We ran DFT-PBEsol on Ca7Si16O39 (space group R3) and found that its K0 is 63 GPa.

We ran anisotropic Eliashberg theory in r2SCAN on ZrGe (zirconium monogermanide) (space group Cmcm, orthorhombic) (spin-orbit: if heavy) and found that its Tc (anisotropic Eliashberg, r2SCAN, any SOC correction included) is 0.0 K.

We ran DFT-HSE06 on Zn2HfTiN4 (space group Pc, monoclinic) (temperature: 300) and found that its c-axis κl at T = 300 K obtained by solving the BTE at the HSE06 level is 19.42 W/(m·K).

We ran DFT-r2SCAN on Ga4AsP3 (space group P-43m) and found that its V/N is 20.9 A^3/atom.

When PbBiHfO4Cl (space group P21/c) is calculated with r2SCAN+rVV10, the magnetization M is 0.00 μB per atom.

When ThRh2Zn (space group P4/mmm) (spin-orbit: if heavy) is calculated with the Boltzmann equation for a metal (on r2SCAN's electron-phonon coupling, with PBEsol's spin-orbit correction), the r2SCAN electron-phonon resistivity at 300 K, SOC-corrected where applicable is 29.89 μΩ·cm, the phonon-limited resistivity at 300 K along the most conductive direction (r2SCAN, with any spin-orbit correction) is 24.45 μΩ·cm, the ρ_max/ρ_min over directions (r2SCAN, SOC-corrected where applicable) is 1.38, the conduction-electron mean free path at 300 K calculated with r2SCAN plus any correction for spin-orbit interaction is 13.1 nm, the τ_Drude (300 K, r2SCAN, SOC-corrected where applicable) is 16.1 fs and the electrical resistivity of a square nanowire 8 nm wide at 300 K (r2SCAN, with any SOC correction) is 47.1 μΩ·cm.

We ran DFT-r2SCAN on HgBe4TeSe3 (space group P3m1, trigonal) and found that its magnetization M is 0.00 μB per atom.

We ran DFT-r2SCAN on CdAl2S4 (cadmium thioaluminate) (space group Cmcm, orthorhombic) and found that its V/N is 23.5 A^3/atom. When CdAl2S4 (I-4) is measured, the volume is 22.82 Å³/atom (diffraction).

We ran Boltzmann equation in r2SCAN on SrCaCo2N2 (space group P4/mmm, tetragonal) (temperature: 300) and found that its mean relative phonon linewidth at 300 K (r2SCAN) is 1.3 % and its off-diagonal fraction κOD/κL at 300 K (BTE, r2SCAN) is 1.04 %.

We ran DFT-r2SCAN on Bi8Ni8O23 (space group Pmn21, orthorhombic) and found that its K0 is 121 GPa.

We ran r2SCAN+U, quasi-harmonic to first order on Y2Mo2O7 (space group I41/a, tetragonal) and found that its average linear thermal expansion coefficient at 300 K (r2SCAN+U) is 9.6 10⁻⁶/K, its mean αL (r²SCAN+U, 300–1000 K) is 10.8 10⁻⁶/K, its r2SCAN+U Grüneisen parameter γ at 300 K is 2.11 and its r2SCAN+U thermal pressure coefficient at 300 K is 5.50 MPa/K.

When Sc2TcRu (space group Fm-3m, cubic) is calculated with DFT-r2SCAN, the mass density is 7.22 g/cc, the decomposition energy (negative if stable) is 213 meV/atom and the DOS at the Fermi level is 1.16 per eV per atom.

We ran DFT-r2SCAN on Mg4CdS5 (space group P3m1, trigonal) and found that its modulus of rigidity (G) is 20 GPa and its Young's modulus (Y) is 54 GPa.

When ringwoodite (magnesium orthosilicate) (temperature: 300, grain: 20) is calculated with Boltzmann equation in r2SCAN, the average κL at 300 K (BTE, r2SCAN) is 33.38 W/(m·K), the lattice contribution to the thermal conductivity along the least conducting axis at 300 K, calculated by solving the BTE with the r²SCAN functional is 33.38 W/(m·K), the lattice thermal conductivity anisotropy ratio κ_max/κ_min at 300 K (BTE, r2SCAN) is 1.00, the mean fractional phonon linewidth at T = 300 K from r²SCAN Boltzmann transport calculations is 0.79 %, the off-diagonal fraction κOD/κL at 300 K (BTE, r2SCAN) is 1.96 % and the isotropically averaged lattice contribution to the thermal conductivity for a crystallite size of 20 nm at 300 K (DFT, r2SCAN) is 10.4 W/(m·K). In experiments on Mg2SiO4 (forsterite, Pnma), the thermal conductivity is 5.12 W/(m K) (average over directions).

We ran DFT-r2SCAN on B4C (boron carbide) (space group Cm, monoclinic) and found that its LTC in the direction of easiest heat flow at 300 K from the phonon Boltzmann equation at the r2SCAN level is 167.76 W/(m·K) and its relative increase in r²SCAN κ_lat at T = 300 K on removing phonon-isotope scattering is 13.8 %.

When TlBa3N3 (space group P63/m, hexagonal) is calculated with DFT-r2SCAN, the V/N is 24.4 A^3/atom.